DFT results

cubic KNbO₃ by r2SCAN → hydrostatic pressure coefficient of the energy gap 12.3 meV/GPa, calculated volumetric deformation potential of the energy gap -2.40 eV, calculated direct-gap volume deformation potential a_V -2.19 eV, K 195 GPa; vs experiment: KNbO3 (orthorhombic, Amm2): bulk modulus = 143 GPa (300 K, isothermal, Murnaghan fit to 12 GPa, high-pressure X-ray diffraction)
C₁₂H₂₅Cl₃CuN₄ (R3) by r2SCAN+rVV10 → hydrostatic pressure coefficient of the energy gap -3.3 meV/GPa, calculated volumetric deformation potential of the energy gap 0.06 eV, calculated direct-gap volume deformation potential a_V -0.70 eV, K 19.3 GPa
K₂OsNCl₅ (Pnma) by r2SCAN → hydrostatic pressure coefficient of the energy gap -72.3 meV/GPa, calculated volumetric deformation potential of the energy gap 1.07 eV, calculated direct-gap volume deformation potential a_V 1.07 eV, K 14.8 GPa
Cu(BF₄)₂ (C2/m) by r2SCAN+rVV10 → hydrostatic pressure coefficient of the energy gap 0.5 meV/GPa, calculated volumetric deformation potential of the energy gap -0.01 eV, calculated direct-gap volume deformation potential a_V -0.02 eV, logarithmic derivative of the magnetic moment with respect to volume 0.01, K 16.3 GPa
CrVO₃ (R-3) by r2SCAN+U → hydrostatic pressure coefficient of the energy gap -10.0 meV/GPa, calculated volumetric deformation potential of the energy gap 2.30 eV, calculated direct-gap volume deformation potential a_V 2.06 eV, logarithmic derivative of the magnetic moment with respect to volume 0.25, K 230 GPa
Sr₃Tc₂O₇ (I4/mmm) by r2SCAN → hydrostatic pressure coefficient of the energy gap -12.3 meV/GPa, calculated volumetric deformation potential of the energy gap 1.93 eV, logarithmic derivative of the magnetic moment with respect to volume 0.53, K 157 GPa
C₆H₄AgN₅ (P-1) by r2SCAN+rVV10 → hydrostatic pressure coefficient of the energy gap -60.9 meV/GPa, calculated volumetric deformation potential of the energy gap 0.91 eV, calculated direct-gap volume deformation potential a_V 0.85 eV, K 14.9 GPa
Fr₂MgF₄ (I4/mmm) by r2SCAN → hydrostatic pressure coefficient of the energy gap 199 meV/GPa, calculated volumetric deformation potential of the energy gap -6.21 eV, calculated direct-gap volume deformation potential a_V -6.45 eV, K 31.3 GPa
MgGa2O4 (Cm) by r2SCAN → hydrostatic pressure coefficient of the energy gap 41.7 meV/GPa, calculated volumetric deformation potential of the energy gap -8.04 eV, calculated direct-gap volume deformation potential a_V -8.00 eV, K 193 GPa; vs experiment: MgGa2O4 (spinel, Fd-3m): bulk modulus = 192 GPa (single crystal, 298 K, derived from measured elastic stiffnesses)
HgCdS2 (R3m) by r2SCAN+rVV10 → hydrostatic pressure coefficient of the energy gap 26.6 meV/GPa, calculated volumetric deformation potential of the energy gap -1.67 eV, calculated direct-gap volume deformation potential a_V -1.67 eV, K 62.6 GPa
In₃CrF₆ (R-3) by r2SCAN+U → hydrostatic pressure coefficient of the energy gap -163 meV/GPa, calculated volumetric deformation potential of the energy gap 4.09 eV, calculated direct-gap volume deformation potential a_V 4.09 eV, logarithmic derivative of the magnetic moment with respect to volume 0.00, K 25.0 GPa
MgV₂Se₄ (C2/m) by r2SCAN → hydrostatic pressure coefficient of the energy gap 3.0 meV/GPa, calculated volumetric deformation potential of the energy gap -0.19 eV, calculated direct-gap volume deformation potential a_V -0.39 eV, logarithmic derivative of the magnetic moment with respect to volume 0.30, K 63.7 GPa
Ag₃TaTe₄ (P-43m) by r2SCAN+rVV10 → hydrostatic pressure coefficient of the energy gap -32.6 meV/GPa, calculated volumetric deformation potential of the energy gap 0.72 eV, calculated direct-gap volume deformation potential a_V 0.53 eV, K 22.2 GPa
Ba₂CaIn₂O₆ (I4/mmm) by r2SCAN → hydrostatic pressure coefficient of the energy gap 18.6 meV/GPa, calculated volumetric deformation potential of the energy gap -1.99 eV, calculated direct-gap volume deformation potential a_V -2.78 eV, K 107 GPa
RbTaV₂O₈ (Pnma) by r2SCAN → hydrostatic pressure coefficient of the energy gap 28.6 meV/GPa, calculated volumetric deformation potential of the energy gap -0.74 eV, calculated direct-gap volume deformation potential a_V -0.75 eV, K 26.0 GPa
RbErZnTe₃ (Cmcm) by r2SCAN+rVV10 (remark: 4f levels left out) → hydrostatic pressure coefficient of the energy gap -48.3 meV/GPa, calculated volumetric deformation potential of the energy gap 1.08 eV, calculated direct-gap volume deformation potential a_V 0.93 eV, K 22.3 GPa
CsInI₄ (P2₁/c) by r2SCAN+rVV10 → hydrostatic pressure coefficient of the energy gap -111 meV/GPa, calculated volumetric deformation potential of the energy gap 1.15 eV, calculated direct-gap volume deformation potential a_V 1.34 eV, K 10.3 GPa
NdPO₄ (P6₂22) by r2SCAN (remark: 4f levels left out) → hydrostatic pressure coefficient of the energy gap 51.1 meV/GPa, calculated volumetric deformation potential of the energy gap -5.38 eV, calculated direct-gap volume deformation potential a_V -5.38 eV, K 105 GPa; vs experiment: NdPO4 (P21/c): bulk modulus = 127 GPa (polycrystal)
ZrSiTe₄ (Cmc2₁) by r2SCAN+rVV10 → hydrostatic pressure coefficient of the energy gap -79.5 meV/GPa, calculated volumetric deformation potential of the energy gap 2.11 eV, calculated direct-gap volume deformation potential a_V 2.86 eV, K 26.5 GPa
ZnTa2O6 (Pbcn) by r2SCAN → hydrostatic pressure coefficient of the energy gap -8.4 meV/GPa, calculated volumetric deformation potential of the energy gap 1.52 eV, calculated direct-gap volume deformation potential a_V 0.79 eV, K 181 GPa
C₉H₁₁Cl₂NO₂ (C2/m) by r2SCAN+rVV10 → hydrostatic pressure coefficient of the energy gap -127 meV/GPa, calculated volumetric deformation potential of the energy gap 1.39 eV, calculated direct-gap volume deformation potential a_V 1.15 eV, K 10.9 GPa
TeF₆ (Pnma) by r2SCAN+rVV10 → hydrostatic pressure coefficient of the energy gap -61.6 meV/GPa, calculated volumetric deformation potential of the energy gap 0.85 eV, calculated direct-gap volume deformation potential a_V 0.85 eV, K 13.7 GPa
SrLa₂SnO₆ (R-3) by r2SCAN → hydrostatic pressure coefficient of the energy gap 62.6 meV/GPa, calculated volumetric deformation potential of the energy gap -6.00 eV, K 95.8 GPa
Tl₂Cu(CO₃)₂ (P2₁/c) by r2SCAN → hydrostatic pressure coefficient of the energy gap -20.3 meV/GPa, calculated volumetric deformation potential of the energy gap 0.54 eV, calculated direct-gap volume deformation potential a_V 0.53 eV, logarithmic derivative of the magnetic moment with respect to volume 0.00, K 26.6 GPa